DFT results

## CdPbSTe [R3m]
r²SCAN results
computed min. direct gap: 1.506 eV

## HfSn2S4Se2 [Cm], +1.2% biaxial strain in the (001) plane
rVV10 results
computed min. direct gap: 0.467 eV

## AsBGaN [P-6m2], at 2 GPa
PBE0 results
remark: doubtful
computed min. direct gap: 1.042 eV

## KLiPRb [P63mc]
HSE results
computed min. direct gap: 0.751 eV
hole conductivity effective mass (directional harmonic mean): 0.941 m0
Voigt–Reuss–Hill shear modulus: 5.82 GPa
modulus of elasticity (Hill average): 14.42 GPa
C11: 32.21 GPa
C12: 15.99 GPa

## Cd3Hg2Te5 [R3m]
HSE results
computed min. direct gap: 0.634 eV

## spinel Ge2N4Si, +3% biaxial strain in the (111) plane
HSE results
computed min. direct gap: 2.548 eV

## Al3Cd2InO8 [R-3m], on the lattice of Zn2InAl3O8
mBEEF results
computed min. direct gap: 3.382 eV

## Li2Rb2SSe [P4mm]
CAM-B3LYP results
computed min. direct gap: 6.325 eV

## BeS3Zn2 [Imm2]
DSH results
computed min. direct gap: 4.753 eV

## scandium sesquisulfide (Sc2S3) [R-3]
DD-RSH-CAM results
computed min. direct gap: 3.273 eV
expt.: Sc2S3 (Fddd): band gap 2.53 eV (powder, diffuse reflection spectroscopy)

## O8Pb3Si [Cmmm], on the lattice of Sn3SiO8
r2SCANh results
computed min. direct gap: 1.440 eV

## Pb3MgSeTe3 [Amm2]
HSE results
computed min. direct gap: 1.185 eV

## F3LiSn [R3m]
MS2 results
computed min. direct gap: 3.940 eV

## Ag3NaTe4Zr [P-43m]
r²SCAN results
computed min. direct gap: 2.248 eV

## Sr2AlO3H [I4mm]
AM05 results
computed min. direct gap: 4.369 eV

## In2Na2S3Se [C2]
HSE results
computed min. direct gap: 2.889 eV
expt.: NaInS1.5Se0.5 (alloy, R-3m): band gap 2.89 eV (optical reflectance)

## Al3GaN3P [Cm], -3% biaxial strain in the (010) plane
HISS results
computed min. direct gap: 2.182 eV
energy relative to the unstrained structure: 23.45 meV/atom
average in-plane stress (tensile positive): -9.943 GPa

## hexagonal cadmium telluride, +2% biaxial strain in the (11-20) plane
r2SCANh+SOC results
computed min. direct gap: 1.299 eV
energy relative to the unstrained structure: 5.572 meV/atom
average in-plane stress (tensile positive): 1.277 GPa
expt.: CdTe (P63mc): band gap 1.47 eV (film, UV-Vis absorption)

## AlAsIn2P2 [Cm]
HSE results
computed min. direct gap: 1.701 eV
hole conductivity effective mass (directional harmonic mean): 0.229 m0

## lithium hexafluorostannate (Li2SnF6) [P-31m]
r²SCAN results
computed min. direct gap: 6.300 eV

## GeHfPd [F-43m]
GW (G0W0@PBE) results
computed min. direct gap: 2.072 eV

## aluminum nitride (AlN), +1% uniaxial strain along [0001], other dimensions held
GGA-PBEsol results
computed min. direct gap: 4.059 eV
expt.: unstrained AlN (wurtzite, P63mc): band gap 6.2 eV (300 K, direct)

## SrGaAlTe4 [P4/nbm]
HSE results
computed min. direct gap: 1.655 eV

## diphosphorus trisulfide (P2S3) [P21/c]
HISS results
computed min. direct gap: 3.606 eV